DFT results

crystal & space group & method & result & experiment \\
\hline
tetragonal Li₂BeH₄ & P4̄2c, no. 112 & DD-RSH-CAM & computed excess of the least direct gap over the band gap by DD-RSH-CAM 0.13 eV & - \\
tetragonal HfVSi(001) slab & I4/mmm, no. 139 & r2SCAN & work function 3.13 eV & - \\
α-SrAl₂O₄ & - & r2SCAN & formation energy -3.32 eV/atom & formation enthalpy = -2325 kJ/mol (298 K, Barin's thermochemical tables) \\
tetragonal BiCuOSe & P4/nmm, no. 129 & r2SCAN+rVV10 & bulk modulus 91 GPa & bulk modulus = 83 GPa (powder, synchrotron XRD in diamond anvil cell) \\
monoclinic LiTlSr₂O₄ & P2/m, no. 10 & r2SCAN & volume 14.8 Å³/atom & - \\
Ra11VO13 & P4/mmm & r2SCAN+U & formation energy -2.65 eV/atom & - \\
triclinic K₂Fe₆O₉ & P1̄, no. 2 & r2SCAN+U & density 4.04 g/cm³; energy above competing phases 52 meV/atom & - \\
monoclinic Rb₂MnTiCl₆ & C2/m, no. 12 & r2SCAN+U+rVV10 & computed least direct gap 2.14 eV & - \\